Computed values

PET-OMat-S+D3(BJ) (machine-learned potential) run on hexagonal Al2SeS (No. 187) finished: elastic constant C44 = 9.50 GPa, Voigt-Reuss-Hill Poisson ratio ν_VRH = 0.253
MACE-MPA-0 (machine-learned potential) run on rhombohedral Zr2NiCo3 (No. 166) finished: elastic constant C44 = 52.35 GPa, Voigt-Reuss-Hill Poisson ratio ν_VRH = 0.351, longitudinal sound velocity v_l (polycrystalline) = 5.478 km s⁻¹, transverse acoustic velocity v_T in polycrystalline form = 2.626 km s⁻¹, θ_D from elastic constants = 366.0 K
DFT-PBE run on trigonal Al2NP (No. 156) finished: elastic constant C44 = 51.84 GPa, Voigt-Reuss-Hill Poisson ratio ν_VRH = 0.278, Vickers hardness (empirical model) = 8.765 GPa, longitudinal sound velocity v_l (polycrystalline) = 8.370 km s⁻¹, transverse acoustic velocity v_T in polycrystalline form = 4.645 km s⁻¹, θ_D from elastic constants = 620.9 K
PET-MAD-S 1.6 (machine-learned potential) run on rutile WO2 (P42/mnm) finished: elastic constant C44 = 155.8 GPa, Voigt-Reuss-Hill Poisson ratio ν_VRH = 0.268
PET-OMat-S+D3(BJ) (machine-learned potential) run on BiSb3S6 (R3m) finished: elastic constant C44 = 20.24 GPa
DFT-PBEsol run on rhombohedral GaAlNP (No. 160) finished: elastic constant C44 = 50.76 GPa, Voigt-Reuss-Hill Poisson ratio ν_VRH = 0.282, Vickers hardness (empirical model) = 8.934 GPa, longitudinal sound velocity v_l (polycrystalline) = 7.066 km s⁻¹, transverse acoustic velocity v_T in polycrystalline form = 3.893 km s⁻¹, θ_D from elastic constants = 523.0 K
PET-OMAD-S (machine-learned potential) run on Sn2Ge3Si3 (P3m1) finished: elastic constant C44 = 23.92 GPa, Voigt-Reuss-Hill Poisson ratio ν_VRH = 0.294, Vickers hardness (empirical model) = 4.528 GPa, longitudinal sound velocity v_l (polycrystalline) = 4.721 km s⁻¹, transverse acoustic velocity v_T in polycrystalline form = 2.550 km s⁻¹, θ_D from elastic constants = 292.6 K
SevenNet-0 (machine-learned potential) run on hexagonal TaB2 (No. 194) finished: elastic constant C44 = 94.52 GPa, Voigt-Reuss-Hill Poisson ratio ν_VRH = 0.310, longitudinal sound velocity v_l (polycrystalline) = 6.403 km s⁻¹, transverse acoustic velocity v_T in polycrystalline form = 3.357 km s⁻¹, θ_D from elastic constants = 521.2 K; vs experiment: TaB2 (P6/mmm): Debye temperature = 452 K (calorimetric, low temperature, acoustic modes only convention, low-temperature heat capacity)
PET-OMat-S (machine-learned potential) run on hexagonal V2STe2 (No. 187) finished: elastic constant C44 = 30.34 GPa, Voigt-Reuss-Hill Poisson ratio ν_VRH = 0.209, longitudinal sound velocity v_l (polycrystalline) = 3.450 km s⁻¹, transverse acoustic velocity v_T in polycrystalline form = 2.092 km s⁻¹, θ_D from elastic constants = 242.4 K
SevenNet-0 (machine-learned potential) run on rhombohedral ErVC2 (No. 166) finished: elastic constant C44 = 82.39 GPa, Voigt-Reuss-Hill Poisson ratio ν_VRH = 0.309, longitudinal sound velocity v_l (polycrystalline) = 5.993 km s⁻¹, transverse acoustic velocity v_T in polycrystalline form = 3.148 km s⁻¹, θ_D from elastic constants = 460.6 K
PET-OMat-S (machine-learned potential) run on trigonal Ta2WC3 (No. 164) finished: elastic constant C44 = 219.4 GPa
MACE-MPA-0 (machine-learned potential) run on CdZn3O2Te2 (P-4m2) finished: elastic constant C44 = 11.14 GPa
DFT-PBEsol run on tetragonal CdF2 (No. 136) finished: elastic constant C44 = 18.66 GPa
DFT-r2SCAN run on wurtzite InSb finished: elastic constant C44 = 17.69 GPa, Voigt-Reuss-Hill Poisson ratio ν_VRH = 0.283, Vickers hardness (empirical model) = 3.297 GPa, longitudinal sound velocity v_l (polycrystalline) = 3.598 km s⁻¹, transverse acoustic velocity v_T in polycrystalline form = 1.979 km s⁻¹, θ_D from elastic constants = 200.3 K; vs experiment: InSb (F-43m): Poisson's ratio = 0.298 (isotropic average of measured elastic constants), longitudinal speed of sound = 3.8 km/s, transverse speed of sound = 1.91 km/s (293 K); InSb (zincblende, F-43m): Knoop hardness = 223 kgf/mm², or 2.19 GPa (300 K), Debye temperature = 200 K (from elastic constants)
PET-OMat-S (machine-learned potential) run on L10 FeNi finished: elastic constant C44 = 121.8 GPa, Voigt-Reuss-Hill Poisson ratio ν_VRH = 0.287, longitudinal sound velocity v_l (polycrystalline) = 5.787 km s⁻¹, transverse acoustic velocity v_T in polycrystalline form = 3.161 km s⁻¹, θ_D from elastic constants = 469.2 K; vs experiment: FeNi (alloy, Fm-3m): Debye temperature = 419 K (from elastic constants, from low-temperature single-crystal elastic constants)
PET-OMat-S (machine-learned potential) run on Lu3Sc5Se (P-62m) finished: elastic constant C44 = 37.61 GPa, Voigt-Reuss-Hill Poisson ratio ν_VRH = 0.258, longitudinal sound velocity v_l (polycrystalline) = 3.849 km s⁻¹, transverse acoustic velocity v_T in polycrystalline form = 2.197 km s⁻¹, θ_D from elastic constants = 249.2 K
PET-MAD-S 1.6 (machine-learned potential) run on hexagonal Hg2SSe (No. 186) finished: elastic constant C44 = 11.66 GPa, Voigt-Reuss-Hill Poisson ratio ν_VRH = 0.376, longitudinal sound velocity v_l (polycrystalline) = 2.982 km s⁻¹, transverse acoustic velocity v_T in polycrystalline form = 1.330 km s⁻¹, θ_D from elastic constants = 147.2 K
DFT-PBEsol run on Rh finished: elastic constant C44 = 201.1 GPa, Voigt-Reuss-Hill Poisson ratio ν_VRH = 0.259, longitudinal sound velocity v_l (polycrystalline) = 6.336 km s⁻¹, transverse acoustic velocity v_T in polycrystalline form = 3.612 km s⁻¹, θ_D from elastic constants = 500.8 K; vs experiment: C44 = 184 GPa (fcc, 300 K), Poisson's ratio = 0.26 (polycrystal, 295 K), longitudinal speed of sound = 6190 m/s (fcc, 293 K), transverse speed of sound = 3470 m/s, Debye temperature = 500 K (fcc, calorimetric, low-temperature limit)
PET-OMat-S (machine-learned potential) run on tetragonal TaRuCo2 (No. 123) finished: elastic constant C44 = 157.6 GPa
PET-OMat-S (machine-learned potential) run on Ti2NBr (P-6m2) finished: elastic constant C44 = 82.15 GPa
PET-MAD-S 1.6 (machine-learned potential) run on Ta4MoC5 (R-3m) finished: elastic constant C44 = 209.7 GPa, Voigt-Reuss-Hill Poisson ratio ν_VRH = 0.274, longitudinal sound velocity v_l (polycrystalline) = 5.812 km s⁻¹, transverse acoustic velocity v_T in polycrystalline form = 3.243 km s⁻¹, θ_D from elastic constants = 484.0 K
DFT-PBE run on rutile TeO2 finished: elastic constant C44 = 48.45 GPa, Voigt-Reuss-Hill Poisson ratio ν_VRH = 0.347; vs experiment: TeO2 (tetragonal, P41212): Poisson's ratio = 0.314 (298 K, Hill average from single-crystal constants, ultrasonic pulse)
rigid-ion Morse (force field) run on trigonal BaSr2Sn3O9 (No. 164) finished: elastic constant C44 = 92.20 GPa, Voigt-Reuss-Hill Poisson ratio ν_VRH = 0.251, longitudinal sound velocity v_l (polycrystalline) = 6.490 km s⁻¹, transverse acoustic velocity v_T in polycrystalline form = 3.740 km s⁻¹, θ_D from elastic constants = 517.2 K
DFT-PBE run on B2 TiRu finished: elastic constant C44 = 87.52 GPa, Voigt-Reuss-Hill Poisson ratio ν_VRH = 0.284, longitudinal sound velocity v_l (polycrystalline) = 6.529 km s⁻¹, transverse acoustic velocity v_T in polycrystalline form = 3.589 km s⁻¹, θ_D from elastic constants = 487.1 K
DFT-PBEsol run on rhombohedral HgAsSe2 (No. 166) finished: elastic constant C44 = -4.80 GPa
LAK run on Pt (Fm-3m) finished: elastic constant C44 = 37.64 GPa; vs experiment: C44 = 76.5 GPa (single crystal, 300 K)
DFT-PBEsol run on trigonal Sn3S2Se (No. 164) finished: elastic constant C44 = 51.08 GPa, Voigt-Reuss-Hill Poisson ratio ν_VRH = 0.276, longitudinal sound velocity v_l (polycrystalline) = 4.206 km s⁻¹, transverse acoustic velocity v_T in polycrystalline form = 2.341 km s⁻¹, θ_D from elastic constants = 267.1 K
DFT-PBEsol run on tetragonal Ga3AsSb2 (No. 119) finished: elastic constant C44 = 42.44 GPa
PET-OMAD-S (machine-learned potential) run on rhombohedral Si5Ge3Sn2 (No. 160) finished: elastic constant C44 = 27.66 GPa, Voigt-Reuss-Hill Poisson ratio ν_VRH = 0.307, Vickers hardness (empirical model) = 4.486 GPa, longitudinal sound velocity v_l (polycrystalline) = 5.000 km s⁻¹, transverse acoustic velocity v_T in polycrystalline form = 2.640 km s⁻¹, θ_D from elastic constants = 308.1 K
PET-OMAD-S (machine-learned potential) run on tetragonal Li2TaNbO6 (No. 83) finished: elastic constant C44 = 62.96 GPa
DFT-PBE run on Ga3Al2As4Sb (R3m) (remark: doubtful) finished: elastic constant C44 = 33.03 GPa, Voigt-Reuss-Hill Poisson ratio ν_VRH = 0.288, Vickers hardness (empirical model) = 4.391 GPa, longitudinal sound velocity v_l (polycrystalline) = 4.625 km s⁻¹, transverse acoustic velocity v_T in polycrystalline form = 2.522 km s⁻¹, θ_D from elastic constants = 286.9 K
PET-OMat-S (machine-learned potential) run on tetragonal Na2Al2SiSb (No. 99) finished: elastic constant C44 = 13.72 GPa